Computed values

- FeSi-type PtGa: GGA-PBEsol energy of formation -0.66 eV/atom; vs experiment: formation enthalpy = -115 kJ/mol (give or take 0.024, by direct synthesis calorimetry)
- CeZrO2S2 (R3m, #160): LDA energy of formation -2.70 eV/atom
- Al7BSb4As4 (Pm, #6): GGA-PBEsol energy of formation -0.07 eV/atom
- TaRe2 (I4/mmm, #139): GGA-PBE (remark: doubtful: it includes the strain energy of another functional's geometry) energy of formation -0.08 eV/atom
- Ti3Nb3Al2C4 (P3m1, #156): GGA-PBEsol energy of formation -0.75 eV/atom
- ordered Mg0.75Zn0.25O (Pmmm, #47): LDA energy of formation -2.53 eV/atom
- Na3CuI4 (P-43m): GGA-PBE energy of formation -1.03 eV/atom
- ordered In0.5Al0.5Sb (Pmn21, #31): PET-OMAD-S (machine-learned potential) energy of formation -0.08 eV/atom